Task: estimate the LDA result for cubic GaLi3 (Fm-3m, cubic).
Answer: formation energy -0.25 eV/atom

In experiments on CuFSeSr (P4/nmm), the band gap is 2.8 eV (film, UV-vis-NIR optical transmission).
Q: What does HISS give for tetragonal CuFSeSr (P4/nmm, tetragonal) (+2% axial strain in the [110] direction)?
A: The calculated bandgap is 2.92 eV.

Task: estimate the PET-MAD-S 1.6+D3(BJ) (machine-learned potential) result for CdHg2Zn3Te6 (P3m1).
Answer: V/N 31.3 Å3/atom

Q: What does optB86b-vdW give for Cu10AgAu (C2/m) (remark: doubtful: it includes the strain energy of another functional's geometry)?
A: The formation energy is 0.02 eV/atom.

Task: estimate the r2SCAN result for rhombohedral CaGaNiSr (R3m, rhombohedral).
Answer: V/N 29.5 Å3/atom

When unstrained AgAlSe2 (chalcopyrite, I-42d) is measured, the band gap is 2.55 eV.
Task: estimate the HSE06 result for tetragonal AgAlSe2 (silver aluminium diselenide) (P-4m2, tetragonal) (+2.4% (001) biaxial strain).
Answer: calculated bandgap 1.71 eV

In the lab, unstrained AlCo2Nb (Fm-3m) shows a saturation moment per atom of 0.3375 μB.
Task: estimate the PBEsol result for L21 AlCo2Nb (-0.8% (001) biaxial strain).
Answer: net spin moment 0.50 μB per atom

Task: estimate the PET-OMat-S (machine-learned potential) result for CsGaSbH (P3m1).
Answer: lowest ω_opt(Γ) (< 0 if imaginary) 51.35 cm⁻¹

Q: What does HSE06 give for monoclinic O9PbSn4 (C2, monoclinic)?
A: The calculated direct band gap is 4.048 eV.

Measurements on SrCO3 (strontianite, Pnma) find a formation enthalpy of -291.9 kcal/mol (298 K).
Q: What does PBEsol give for monoclinic SrCO3 (strontium carbonate) (C2/m, monoclinic)?
A: The formation energy is -2.34 eV/atom.

Q: What does SOGGA give for orthorhombic Cu2GePd3 (Cmmm, orthorhombic) (-1% axial strain in the [010] direction)?
A: The DOS within ~0.2 eV of E_F is 0.260 states/eV per atom, the elastic strain energy is 0.506 meV atom⁻¹ and the σ_uniaxial (tensile > 0) is -1.260 GPa.

Task: estimate the r2SCAN result for tetragonal Ga2In5P7 (I-4m2, tetragonal).
Answer: electron effective mass 0.09 m₀

Q: What does HSE06 give for orthorhombic AuRuZnZr (Pmmm, orthorhombic)?
A: The DOS within ~0.2 eV of E_F is 0.361 states/eV per atom and the average v_F is 5.535 10⁵ m/s.

Q: What does MACE-MPA-0+D3(BJ) (machine-learned potential) give for monoclinic InSbSeTe2 (C2/m, monoclinic) (+3% [010] uniaxial strain, lateral dimensions fixed)?
A: The lowest ω_opt(Γ) (< 0 if imaginary) is 36.16 cm⁻¹.

Task: estimate the r2SCAN result for tetragonal Pd2Ta3Zn (P4mm, tetragonal) (cell parameters taken from Zr3Pd2Zn).
Answer: ρ_0λ along c 55.51 10⁻¹⁶ Ω m²

Task: estimate the HSE06 result for trigonal Ge3S4Te2 (P3m1, trigonal).
Answer: DOS within ~0.2 eV of E_F 0.393 states/eV per atom

Q: What does SOGGA give for tetragonal Co8Sn (I4/mmm, tetragonal)?
A: The calculated bandgap is 0.00 eV.

Q: What does PBEsol give for orthorhombic Al4O10SiZr (Amm2, orthorhombic)?
A: The bulk modulus is 193 GPa.

Task: estimate the SevenNet-l3i5 (machine-learned potential) result for tetragonal Pd4S (tetrapalladium sulfide) (P-42_1c, tetragonal) (+1% axial strain in the [110] direction).
Answer: lowest ω_opt(Γ) (< 0 if imaginary) 44.26 cm⁻¹

Task: estimate the PBEsol result for cubic F3HLi4 (Pm-3m, cubic).
Answer: static relative permittivity 9.9

Q: What does v2-sregTM give for half-Heusler TiIrSb (F-43m)?
A: The electron effective mass is 0.68 m₀.

In the lab, CaSnO3 (Pnma) shows a bulk modulus of 163 GPa (high-pressure diffraction).
Task: estimate the PBEsol result for post-perovskite calcium metastannate.
Answer: bulk modulus 141 GPa

Q: What does HSE06 give for rhombohedral CsSbZn (R3m, rhombohedral)?
A: The calculated direct band gap is 1.146 eV.

Q: What does r2SCAN+SOC give for trigonal La3LuO6 (P3m1, trigonal) (pressurized to 15 GPa)?
A: The V/N is 14.0 Å3/atom.

Q: What does r2SCAN+SOC give for rhombohedral CCuV2 (R-3m, rhombohedral)?
A: The V/N is 11.3 Å3/atom.

Task: estimate the r2SCAN result for Ti2V3C4 (C2/m) (at 8 GPa) (remark: without LO-TO splitting).
Answer: highest Γ-point phonon frequency 773 cm⁻¹

Q: What does r2SCAN give for trigonal As2Ge2Te5 (P-3m1, trigonal) (-1.6% (10-10) biaxial strain) (remark: doubtful: the gap is so narrow that the bands may be crossed or inverted)?
A: The calculated direct band gap is 0.259 eV.

Task: estimate the LDA result for tetragonal Ge4Ta3Te4Zr (I4mm, tetragonal).
Answer: V/N 21.3 Å3/atom

Task: estimate the r2SCAN+D3(BJ) result for 1T-HfSe2 (P-3m1) (-1.5% uniaxial strain along [11-20]).
Answer: mean lateral strain ε_lat 0.273 %

Task: estimate the MACE-MPA-0+D3(BJ) (machine-learned potential) result for cubic AgBa2O6Re (Fm-3m, cubic).
Answer: formation energy -2.13 eV/atom

Q: What does PBEsol give for rhombohedral Al4As2PSb (R3m, rhombohedral) (pressurized to 3 GPa)?
A: The lowest ω_opt(Γ) (< 0 if imaginary) is 43.42 cm⁻¹, the lattice thermal conductivity (κ_xx + κ_yy + κ_zz)/3 at 300 K is 21.16 W/(m·K), the κ_ph(300 K) perpendicular to the c axis is 25.63 W/(m·K) and the Tr(κ_L)/3 at 300 K with zero isotopic mass variance is 21.31 W/(m·K).

Task: estimate the r2SCAN result for cubic Cu4RuTa (F-43m, cubic).
Answer: bulk modulus 222 GPa